Computed values

When TiCrC (#160) (in the unit cell of TiTaC) is calculated with PBEsol, the c-axis unscreened plasma energy is 2.895 eV, the bulk resistivity × MFP, directional mean is 11.39 10⁻¹⁶ Ω m², the bulk resistivity × MFP, basal plane is 9.901 10⁻¹⁶ Ω m² and the c-axis resistivity scaling figure of merit (ρ_0λ) is 16.29 10⁻¹⁶ Ω m².
When 1T-TiSe2 is calculated with PBE+D3(BJ) (remark: doubtful), the c-axis unscreened plasma energy is 2.110 eV. Experiment gives TiSe2 (P-3m1) a plasma energy of 0.992 eV (single crystal, in the basal plane, 300 K, Drude-Lorentz fit to infrared reflectance).
We ran PBE on L10 FePt (P4/mmm) (at 20 GPa) and found that its c-axis unscreened plasma energy is 6.197 eV, its bulk resistivity × MFP, directional mean is 7.579 10⁻¹⁶ Ω m², its bulk resistivity × MFP, basal plane is 6.742 10⁻¹⁶ Ω m² and its c-axis resistivity scaling figure of merit (ρ_0λ) is 10.08 10⁻¹⁶ Ω m².
When MnAl (P4/mmm) is calculated with PBE, the c-axis unscreened plasma energy is 6.511 eV, the bulk resistivity × MFP, directional mean is 9.659 10⁻¹⁶ Ω m², the bulk resistivity × MFP, basal plane is 11.20 10⁻¹⁶ Ω m² and the c-axis resistivity scaling figure of merit (ρ_0λ) is 7.576 10⁻¹⁶ Ω m².
When FeCo2Pd (#99) is calculated with PBE, the c-axis unscreened plasma energy is 5.360 eV, the bulk resistivity × MFP, directional mean is 7.727 10⁻¹⁶ Ω m², the bulk resistivity × MFP, basal plane is 6.389 10⁻¹⁶ Ω m² and the c-axis resistivity scaling figure of merit (ρ_0λ) is 13.30 10⁻¹⁶ Ω m².
When ZrCrN2 (#123) (in the unit cell of ZrTiN2) is calculated with PBE, the c-axis unscreened plasma energy is 5.431 eV, the bulk resistivity × MFP, directional mean is 9.800 10⁻¹⁶ Ω m², the bulk resistivity × MFP, basal plane is 9.499 10⁻¹⁶ Ω m² and the c-axis resistivity scaling figure of merit (ρ_0λ) is 10.46 10⁻¹⁶ Ω m².
We ran PBE on HfVGe2 (#166) (in the unit cell of HfTiGe2) and found that its c-axis unscreened plasma energy is 2.836 eV, its bulk resistivity × MFP, directional mean is 22.43 10⁻¹⁶ Ω m², its bulk resistivity × MFP, basal plane is 20.87 10⁻¹⁶ Ω m² and its c-axis resistivity scaling figure of merit (ρ_0λ) is 26.37 10⁻¹⁶ Ω m².
We ran PBEsol on L10 CoPt (#123) and found that its c-axis unscreened plasma energy is 6.609 eV, its bulk resistivity × MFP, directional mean is 5.833 10⁻¹⁶ Ω m², its bulk resistivity × MFP, basal plane is 5.454 10⁻¹⁶ Ω m² and its c-axis resistivity scaling figure of merit (ρ_0λ) is 6.772 10⁻¹⁶ Ω m².
When FePtNi (#156) is calculated with PBE, the c-axis unscreened plasma energy is 5.025 eV, the bulk resistivity × MFP, directional mean is 6.805 10⁻¹⁶ Ω m², the bulk resistivity × MFP, basal plane is 5.635 10⁻¹⁶ Ω m² and the c-axis resistivity scaling figure of merit (ρ_0λ) is 11.64 10⁻¹⁶ Ω m².
When NiRhCo2 (R-3m) (on the lattice of IrRhCo2) is calculated with PBE, the c-axis unscreened plasma energy is 5.287 eV, the bulk resistivity × MFP, directional mean is 5.875 10⁻¹⁶ Ω m², the bulk resistivity × MFP, basal plane is 5.239 10⁻¹⁶ Ω m² and the c-axis resistivity scaling figure of merit (ρ_0λ) is 7.755 10⁻¹⁶ Ω m².
We ran PBEsol on Co3Ir (#123) (in the unit cell of Co3Cu) and found that its c-axis unscreened plasma energy is 6.028 eV, its bulk resistivity × MFP, directional mean is 4.637 10⁻¹⁶ Ω m², its bulk resistivity × MFP, basal plane is 4.356 10⁻¹⁶ Ω m² and its c-axis resistivity scaling figure of merit (ρ_0λ) is 5.322 10⁻¹⁶ Ω m².
When MoCo (#166) is calculated with PBE (remark: not the ground state), the c-axis unscreened plasma energy is 6.445 eV, the bulk resistivity × MFP, directional mean is 4.718 10⁻¹⁶ Ω m², the bulk resistivity × MFP, basal plane is 4.146 10⁻¹⁶ Ω m² and the c-axis resistivity scaling figure of merit (ρ_0λ) is 6.520 10⁻¹⁶ Ω m².
When Au2CoIn (#156) (in the unit cell of Au2AgIn) is calculated with PBEsol, the c-axis unscreened plasma energy is 4.747 eV, the bulk resistivity × MFP, directional mean is 13.01 10⁻¹⁶ Ω m², the bulk resistivity × MFP, basal plane is 11.96 10⁻¹⁶ Ω m² and the c-axis resistivity scaling figure of merit (ρ_0λ) is 15.77 10⁻¹⁶ Ω m².
We ran PBEsol on RuNi2Cu (R3m) (on the lattice of CoNi2Cu) and found that its c-axis unscreened plasma energy is 3.579 eV, its bulk resistivity × MFP, directional mean is 6.242 10⁻¹⁶ Ω m², its bulk resistivity × MFP, basal plane is 5.029 10⁻¹⁶ Ω m² and its c-axis resistivity scaling figure of merit (ρ_0λ) is 12.06 10⁻¹⁶ Ω m².
We ran PBEsol on CoNi2Cu (#119) and found that its c-axis unscreened plasma energy is 5.430 eV, its bulk resistivity × MFP, directional mean is 6.923 10⁻¹⁶ Ω m², its bulk resistivity × MFP, basal plane is 6.084 10⁻¹⁶ Ω m² and its c-axis resistivity scaling figure of merit (ρ_0λ) is 9.558 10⁻¹⁶ Ω m².
We ran PBEsol on CoPdNi (#156) and found that its c-axis unscreened plasma energy is 5.555 eV, its bulk resistivity × MFP, directional mean is 5.885 10⁻¹⁶ Ω m², its bulk resistivity × MFP, basal plane is 5.023 10⁻¹⁶ Ω m² and its c-axis resistivity scaling figure of merit (ρ_0λ) is 8.964 10⁻¹⁶ Ω m².
When Al3N2As (#156) (in the unit cell of Al3N2P) is calculated with PBE (remark: doubtful), the c-axis unscreened plasma energy is 3.139 eV and the c-axis resistivity scaling figure of merit (ρ_0λ) is 32.44 10⁻¹⁶ Ω m².
When TaNbGe (P3m1) is calculated with PBE (remark: doubtful), the c-axis unscreened plasma energy is 4.467 eV, the bulk resistivity × MFP, directional mean is 15.10 10⁻¹⁶ Ω m², the bulk resistivity × MFP, basal plane is 14.73 10⁻¹⁶ Ω m² and the c-axis resistivity scaling figure of merit (ρ_0λ) is 15.92 10⁻¹⁶ Ω m².
We ran PBE on MnFe2Ni (#156) (remark: doubtful) and found that its c-axis unscreened plasma energy is 4.038 eV, its bulk resistivity × MFP, directional mean is 5.874 10⁻¹⁶ Ω m², its bulk resistivity × MFP, basal plane is 5.104 10⁻¹⁶ Ω m² and its c-axis resistivity scaling figure of merit (ρ_0λ) is 8.412 10⁻¹⁶ Ω m².
We ran PBE on NiAgPt2 (#123) and found that its c-axis unscreened plasma energy is 5.250 eV, its bulk resistivity × MFP, directional mean is 8.114 10⁻¹⁶ Ω m², its bulk resistivity × MFP, basal plane is 7.527 10⁻¹⁶ Ω m² and its c-axis resistivity scaling figure of merit (ρ_0λ) is 9.611 10⁻¹⁶ Ω m².
We ran PBE on CrZrCN (#160) (remark: not the ground state) and found that its c-axis unscreened plasma energy is 4.704 eV, its bulk resistivity × MFP, directional mean is 11.63 10⁻¹⁶ Ω m², its bulk resistivity × MFP, basal plane is 12.38 10⁻¹⁶ Ω m² and its c-axis resistivity scaling figure of merit (ρ_0λ) is 10.36 10⁻¹⁶ Ω m².
When Ni3Fe (P-6m2) is calculated with PBE, the c-axis unscreened plasma energy is 4.755 eV, the bulk resistivity × MFP, directional mean is 6.822 10⁻¹⁶ Ω m², the bulk resistivity × MFP, basal plane is 5.688 10⁻¹⁶ Ω m² and the c-axis resistivity scaling figure of merit (ρ_0λ) is 11.34 10⁻¹⁶ Ω m².
We ran PBE on CoRuCu (#107) and found that its c-axis unscreened plasma energy is 4.259 eV, its bulk resistivity × MFP, directional mean is 6.606 10⁻¹⁶ Ω m², its bulk resistivity × MFP, basal plane is 5.689 10⁻¹⁶ Ω m² and its c-axis resistivity scaling figure of merit (ρ_0λ) is 9.751 10⁻¹⁶ Ω m².
When CoCu (P3m1) is calculated with PBEsol, the c-axis unscreened plasma energy is 5.432 eV, the bulk resistivity × MFP, directional mean is 7.910 10⁻¹⁶ Ω m², the bulk resistivity × MFP, basal plane is 6.737 10⁻¹⁶ Ω m² and the c-axis resistivity scaling figure of merit (ρ_0λ) is 12.13 10⁻¹⁶ Ω m².
We ran PBE on Ti2CoAl (#123) and found that its c-axis unscreened plasma energy is 3.626 eV, its bulk resistivity × MFP, directional mean is 10.75 10⁻¹⁶ Ω m², its bulk resistivity × MFP, basal plane is 10.16 10⁻¹⁶ Ω m² and its c-axis resistivity scaling figure of merit (ρ_0λ) is 12.15 10⁻¹⁶ Ω m².
When CoRu2Ni (P-6m2) is calculated with PBE, the c-axis unscreened plasma energy is 4.258 eV, the bulk resistivity × MFP, directional mean is 6.289 10⁻¹⁶ Ω m², the bulk resistivity × MFP, basal plane is 5.228 10⁻¹⁶ Ω m² and the c-axis resistivity scaling figure of merit (ρ_0λ) is 10.59 10⁻¹⁶ Ω m².
We ran PBEsol on MnFeCoNi (P3m1) (on the lattice of MnFePdNi) (remark: doubtful) and found that its c-axis unscreened plasma energy is 3.929 eV, its bulk resistivity × MFP, directional mean is 6.309 10⁻¹⁶ Ω m², its bulk resistivity × MFP, basal plane is 6.039 10⁻¹⁶ Ω m² and its c-axis resistivity scaling figure of merit (ρ_0λ) is 6.929 10⁻¹⁶ Ω m².
When RuCo3 (P-6m2) is calculated with PBE, the c-axis unscreened plasma energy is 4.639 eV, the bulk resistivity × MFP, directional mean is 6.394 10⁻¹⁶ Ω m², the bulk resistivity × MFP, basal plane is 5.551 10⁻¹⁶ Ω m² and the c-axis resistivity scaling figure of merit (ρ_0λ) is 9.184 10⁻¹⁶ Ω m².
When ordered CoGe0.5Si0.5 (#123) (in the unit cell of Ru2GeSi) is calculated with PBEsol, the c-axis unscreened plasma energy is 4.065 eV, the bulk resistivity × MFP, directional mean is 11.34 10⁻¹⁶ Ω m², the bulk resistivity × MFP, basal plane is 9.858 10⁻¹⁶ Ω m² and the c-axis resistivity scaling figure of merit (ρ_0λ) is 16.21 10⁻¹⁶ Ω m².
We ran PBEsol on PtNi (#164) and found that its c-axis unscreened plasma energy is 5.778 eV, its bulk resistivity × MFP, directional mean is 5.309 10⁻¹⁶ Ω m², its bulk resistivity × MFP, basal plane is 5.182 10⁻¹⁶ Ω m² and its c-axis resistivity scaling figure of merit (ρ_0λ) is 5.584 10⁻¹⁶ Ω m².
We ran PBEsol on D022 VPd3 (in the unit cell of TaPd3) and found that its c-axis unscreened plasma energy is 3.396 eV, its bulk resistivity × MFP, directional mean is 10.98 10⁻¹⁶ Ω m², its bulk resistivity × MFP, basal plane is 9.248 10⁻¹⁶ Ω m² and its c-axis resistivity scaling figure of merit (ρ_0λ) is 17.59 10⁻¹⁶ Ω m².